When SrBiSe2F (space group P21/m) is calculated with r2SCAN+rVV10, the volume per atom is 25 Å3/atom.
We ran r2SCAN meta-GGA on Ag6Au7 (space group R-3m) and found that its volume per atom is 19 Å3/atom.
We ran r2SCAN meta-GGA on Ta2Nb3Mo2 (space group I4mm) and found that its volume per atom is 17 Å3/atom.
When Ba3Ti3O6(BO3)2 (space group P31m) is calculated with r2SCAN meta-GGA, the volume per atom is 13 Å3/atom. As measured, Ba3Ti3O6(BO3)2 (P-62m) has a volume of 13.03 Å³/atom (diffraction).
When ordered Hf0.5Zr0.5Ir (space group Amm2) is calculated with r2SCAN meta-GGA, the volume per atom is 18 Å3/atom.
We ran r2SCAN+rVV10 on ScPdGe (space group P-62m) and found that its volume per atom is 17 Å3/atom.
When Mg3AsN (space group I4/mcm) is calculated with HSE06 hybrid DFT, the volume per atom is 15 Å3/atom.
We ran r2SCAN meta-GGA on Sc2Rh3Zn (space group P-3m1) and found that its volume per atom is 15 Å3/atom.
When Tm2MgC (space group R-3m) is calculated with r2SCAN meta-GGA, the volume per atom is 22 Å3/atom.
When A15 Mo3Ga is calculated with r2SCAN meta-GGA, the volume per atom is 15 Å3/atom. When it is measured, the volume is 15.06 Å³/atom (40 K, diffraction).
We ran r2SCAN meta-GGA on CaMg2F6 (space group P-31m) and found that its volume per atom is 12 Å3/atom.
We ran HSE06 hybrid DFT on Cu2CdGeTe3Se (space group Cm) and found that its volume per atom is 27 Å3/atom.
When Fe2BiO (space group I41/amd) is calculated with r2SCAN meta-GGA, the volume per atom is 18 Å3/atom.
When rock-salt CaO is calculated with r2SCAN0, the volume per atom is 14 Å3/atom. In experiments on it, the volume is 13.97 Å³/atom (293 K, diffraction).
We ran r2SCAN meta-GGA on inverse spinel MgIn2S4 (space group Imma) and found that its volume per atom is 22 Å3/atom. In the lab, MgIn2S4 (Fd-3m) shows a volume of 21.80 Å³/atom (diffraction).
When CuCr2O4 (space group I41/amd) is calculated with r2SCANh, the volume per atom is 10 Å3/atom. In experiments on it, the volume is 10.10 Å³/atom (293 K, diffraction).
When LaMg4Pd (space group Cmcm) is calculated with r2SCAN meta-GGA, the volume per atom is 24 Å3/atom.
We ran r2SCAN+rVV10 on CdSb2O6 (space group P-31m) and found that its volume per atom is 13 Å3/atom.
We ran r2SCAN+rVV10 on Sr4LaTe5 (space group I4/m) and found that its volume per atom is 36 Å3/atom.
We ran r2SCAN meta-GGA on Mg2Co2In (space group P4/mbm) and found that its volume per atom is 17 Å3/atom.
When AgSnTe2 (space group P4/mmm) is calculated with r2SCAN meta-GGA, the volume per atom is 28 Å3/atom.
We ran r2SCAN+rVV10 on LaGeBi (space group Cmcm) and found that its volume per atom is 28 Å3/atom.
We ran r2SCAN+rVV10 on BaSnS3 (space group Pnma) and found that its volume per atom is 24 Å3/atom.
We ran r2SCAN+U on delafossite CuFeO2 (space group R-3m) and found that its volume per atom is 11 Å3/atom. As measured, it has a volume of 11.41 Å³/atom (diffraction).
When VFe6Ge (space group R-3m) is calculated with r2SCAN meta-GGA, the volume per atom is 12 Å3/atom.
We ran HSE06 hybrid DFT on Cd4TeSeS2 (space group I-42m) and found that its volume per atom is 29 Å3/atom.
When CdIn4P4Se (space group R3m) is calculated with r2SCAN+rVV10, the volume per atom is 26 Å3/atom.
We ran r2SCAN meta-GGA on Ca3Ti2O7 (space group Cmc21) and found that its volume per atom is 12 Å3/atom.
We ran r2SCAN+rVV10 on GeSb2Se4 (space group R3m) and found that its volume per atom is 26 Å3/atom.
When Ga7Ge2 (space group P-31m) is calculated with r2SCAN meta-GGA, the volume per atom is 18 Å3/atom.
When La2Ir4ZnGe3 (space group P-4m2) is calculated with r2SCAN meta-GGA, the volume per atom is 19 Å3/atom.
When Zn5Te4Se (space group P3m1) is calculated with r2SCAN meta-GGA, the volume per atom is 27 Å3/atom.